Calculated properties

Within PBEsol, Ga4Al3N4Sb3 [Cm] is found to have a density of states within about 0.4 eV of the Fermi energy of 0.175 states/eV per atom.
CaMg2Bi2 [P-3m1] (-1.5% uniaxial strain along [0001]) was studied in LDA (VWN), where its hole effective mass (harmonic mean over directions) equals 0.073 m0. In experiments on unstrained CaMg2Bi2 (P-3m1), the hole mass is 0.46 m_e (single crystal, density-of-states mass from room-temperature Seebeck and Hall data).